First-principles data

When tetragonal ordered BaI₀.₅Br₁.₅ (P4̄m2) is calculated with r²SCAN+D3(BJ) (remark: doubtful), the hole effective mass m_h* harmonically averaged over directions is 0.966 m0. When orthorhombic CuHfZn (Immm) is calculated with PBEsol, the lowest q = 0 optical phonon frequency ν_opt (minus sign if imaginary) is 43.05 1/cm, the electron-phonon coupling strength λ is 0.591 and the electron mean free path at 300 K is 3.761 nm. We ran r²SCAN+SOC on La2Y2PSbBi2 (P2/m) (+2.4% biaxial strain in the (100) plane) and found that its calculated bandgap energy is 0.0 eV. We ran PBEsol on tetragonal Mg₃Rh₄V (P4/mmm) and found that its bulk modulus B is 156 GPa. When rhombohedral GaO₂Sn (R3̄m) is calculated with SevenNet-0 (machine-learned potential) (remark: without LO-TO splitting), the ω_max(Γ) is 519 1/cm. We ran PBEsol on MgCo2Al3 (P4/mmm) and found that its lowest q = 0 optical phonon frequency ν_opt (minus sign if imaginary) is 119.0 1/cm. We ran WC on Rh3PtAl4 (Pmmm) (at 1.5 GPa) and found that its DOS within ~0.2 eV of E_F is 0.273 states/eV per atom. When Sr2PdAgN (P4/mmm) is calculated with PBEsol, the ρ(300 K) is 22 μΩ-cm. We ran rVV10 on SnPb3Se2Te2 (R3m) and found that its average volume per atom is 33 A^3/atom. We ran optB88-vdW on orthorhombic CaCo₂PSi (Fmm2) and found that its average volume per atom is 15 A^3/atom. We ran HSE06+D3(BJ) on trigonal PtS₃TeZr (P3m1) (-0.5% (0001) biaxial strain) and found that its calculated bandgap energy is 0.3 eV. When ZrIrSb (F-43m) is calculated with r2SCAN, the unit-cell parameter a is 6.331 Å, the density is 10.61 g/cc, the average nearest-neighbor distance is 2.742 Å, the d_min(Sb–first shell) is 2.742 Å and the maximum first-shell bond length around antimony is 2.742 Å. In the lab, ZrIrSb (F-43m) shows a = 6.292 Å (polycrystal, 295 K, X-ray diffraction). When trigonal Al₃PtTi₂ (P3m1) is calculated with MS-PBEl, the DOS within ~0.2 eV of E_F is 0.553 states/eV per atom. We ran PET-OMAD-S (machine-learned potential) on PbYAgS2Se (Cmcm) and found that its E_form is -1.0 eV per atom. We ran PET-MAD-S 1.6 (machine-learned potential) on orthorhombic Au₂KRbSSe (Amm2) and found that its modulus of rigidity (Hill average) is 7.09 GPa, its Young's modulus (Voigt–Reuss–Hill average) is 18.54 GPa, its ν_H is 0.308, its speed of sound (longitudinal, polycrystalline) is 2.118 km/s, its polycrystalline transverse sound velocity is 1.116 km/s and its θ_D from the mean sound velocity is 118.8 K. When KN3 (P4/mmm) is calculated with LDA, the lowest q = 0 optical phonon frequency ν_opt (minus sign if imaginary) is 102.0 1/cm. We ran HSE06 on Ta3MoRu4Au4 (Imm2) and found that its DOS within ~0.4 eV of E_F is 0.415 states/eV per atom. We ran evGW0@PBEsol on cubic BiBr₆Cs₂Li (Fm3̄m) and found that its calculated minimum direct band gap is 5.043 eV. We ran r2SCAN on cubic AuGaMg (F4̄3m) and found that its lowest q = 0 optical phonon frequency ν_opt (minus sign if imaginary) is 132.4 1/cm. We ran AM05 on cubic AgLaYZn (F4̄3m) and found that its E_form is -0.2 eV per atom. We ran PET-MAD-S 1.6 (machine-learned potential) on trigonal AgCs₂F₆Ga (P3̄m1) and found that its E_form is -2.7 eV per atom. When Cs2KMoBrF5 (I4mm) is calculated with PBEsol, the θ_D from the mean sound velocity is 165.6 K. When orthorhombic AgAsMgO₄ (Cmcm) is calculated with PBEsol (remark: without LO-TO splitting), the ω_max(Γ) is 850 1/cm. When NbRuMo2 (Imm2) is calculated with optB88-vdW, the average volume per atom is 16 A^3/atom. When α-O₅V₂ (Pmmn) is calculated with PBEsol+DMFT, the largest lasting magnetic moment of any d shell in the paramagnetic regime is 0.000 μ_B and the max. instantaneous d moment is 1.463 μ_B. When RbSnP (R3m) is calculated with PBEsol, the bulk modulus B is 30 GPa. We ran r²SCAN+rVV10 on orthorhombic S₈SnTa₂V (Pmm2) (remark: doubtful: it includes the strain energy of another functional's geometry) and found that its E_form is -0.9 eV per atom. When cubic I₆K₂Te (Fm3̄m) is calculated with r²SCAN+D3(BJ)-ATM (remark: doubtful), the hole effective mass m_h* harmonically averaged over directions is 0.812 m0. When LaSeCl (F-43m) is calculated with evGW@r²SCAN, the calculated minimum direct band gap is 5.415 eV. When hexagonal HfZn₂ (P6/mmm) is calculated with PET-MAD-S 1.6 (machine-learned potential), the average volume per atom is 16 A^3/atom. Measurements on HfZn2 (Fd-3m) find a volume of 16.34 Å³/atom (diffraction). When Ta2ZnC (R-3m) is calculated with r2SCAN, the phonon-limited in-plane resistivity ρ_ab at 300 K is 34.55 μΩ-cm, the phonon-induced electrical resistivity in the c direction at 300 K is 25.65 μΩ-cm, the electron-phonon coupling strength λ is 0.264 and the electron mean free path at 300 K is 10.72 nm. When BaAuAgGe2 (I-4m2) is calculated with PBEsol (remark: without LO-TO splitting), the ω_max(Γ) is 187 1/cm.